Calculated properties

beta-zirconium in Im3̄m, No. 229
functional: DFT-PBEsol
density of states within about 0.4 eV of the Fermi level: 1.886 states/eV per atom

AlN in Fm-3m
functional: PBE0@PBE
computed widest gap near the Fermi level: 6.495 eV
computed gap between filled and empty levels: 6.495 eV
measured: AlN (wurtzite, P63mc): band gap = 6.2 eV (298 K)

SSeW in P3̄m1, No. 164
functional: HSEsol
computed band gap: 1.19 eV
measured: SSeW (P3m1): optical gap = 1.9 eV (film, 1 layer, 0 K, photoluminescence)

Cd₂Y in P6/mmm, No. 191, (112̄0) surface plane, 12.4 Å slab
functional: DFT-PBE
work function: 3.98 eV

ordered ZnS₀.₂Se₀.₈ in I4̄m2, No. 119, (100) surface plane, 4.0 Å slab
functional: DFT-PBEsol
surface energy: 0.35 J/m²

rhombohedral cesium germanium iodide
functional: PET-MAD-S 1.6 (machine-learned potential)
volume: 44.2 Å³ per atom
measured: volume = 42.79 Å³/atom (293 K, diffraction)

ordered Ti₀.₅Zr₀.₅N in P4/mmm, No. 123, (110) surface plane, 6.6 Å slab
functional: DFT-PBEsol
remark: doubtful
density of states within about 0.2 eV of the Fermi level: 0.429 states/eV per atom

ordered Zr₀.₅Ti₀.₅O₂ in Pmn2₁, No. 31, (100) surface plane, 7.8 Å slab
functional: DFT-PBEsol
mean distance to the nearest neighbour: 1.851 Å
distance between the film's outermost nuclei: 6.218 Å
shortest distance between two atoms: 1.791 Å